r2SCAN with independent particles and HSE06's gap, where absorption reaches 1 per μm run on alpha-BaZn2As2 (Pnma) (remark: 0.73 eV above the gap) finished: threshold energy hν for an absorption coefficient of 1 per micron = 1.45 eV
r2SCANh run on wurtzite zinc oxide (P63mc) (remark: without LO-TO splitting) finished: highest phonon wavenumber at q = 0 (without LO–TO splitting) = 557 1/cm [lab value: highest zone-centre phonon = 551.7 cm⁻¹ (single crystal, 10 K, inelastic neutron scattering)]
r2SCAN+rVV10 run on (001)-oriented stannite-type Cu2HgSiTe4 surface finished: E_surf = 0.45 J/m2
DFT (r2SCAN) run on scandium monoselenide (P63/mmc) finished: heat of formation = -1.81 eV/atom
DFT (r2SCAN) run on T2-MgAl2C2 finished: r2SCAN λep at a hole doping of 0.05 h⁺/atom = 0.21, logarithmic average frequency of the Eliashberg function α²F(ω) from r2SCAN with 0.05 doped holes per atom = 38.3 meV, r2SCAN superconducting transition temperature from anisotropic theory with 0.05 holes per atom = 0.0 K, superconducting Tc at 0.05 holes/atom (r2SCAN) = 0.0 K
r2SCAN+rVV10 run on Sr4BiNTe (I4mm), (001) surface finished: E_surf = 0.45 J/m2
hybrid DFT (HSE06) run on Mn5CrO8 (C2/m) finished: calculated direct band gap = 2.48 eV
optB86b-vdW run on Pt3Sb2 (Ibam) finished: magnetic moment per atom = 0.00 Bohr magnetons per atom
isotropic Eliashberg theory in r2SCAN run on K2Mg5In3 (I4/mmm) finished: Tc (isotropic Migdal–Eliashberg) = 0.0 K
DFT (r2SCAN) run on Ca2LaRuO6 (Pc), (001) surface (remark: may be polar) finished: E_surf = 1.25 J/m2
DFT (r2SCAN) run on CdZn2S3 (Cc) finished: ε_elec from r2SCAN = 5.48
Ziman's formula (on r2SCAN's electron-phonon coupling, with PBEsol's spin-orbit correction) run on LiHf3Te6 (P-3m1) finished: r2SCAN phonon-limited temperature coefficient of resistivity α at 300 K with any correction for spin-orbit coupling = 0.341 % per K
r2SCANh run on BaSrAuN (Cmcm) finished: heat of formation = -0.72 eV/atom
DFT (PBEsol) run on Cr2Ru (Fd-3m) finished: mean atomic volume = 11.9 Å³ per atom
hybrid DFT (HSE06) run on Cu2ZnB2O6 (P21/c) (remark: without scattering by spins) finished: isotopically pure mean κL at 300 K (HSE06, BTE) = 2.44 W/(m·K), phonon thermal conductivity in the direction of highest conductivity at 300 K from HSE06 Boltzmann transport calculations = 3.76 W/(m·K)
r2SCAN+rVV10 run on Ni4InSb (P-6m2) finished: Ep,mid/Ep,max of the three principal plasma energies = 1, solar-weighted absorptance of a planar surface = 45 %, daylight transmittance at a film thickness of 200 nm = 0.00 %, quasi-static Q_LSPR (−ε1/ε2) at 555 nm = 0.00, spectral reflectance at 555 nm = 47 %, polarization contrast in reflectance at 555 nm = 3 points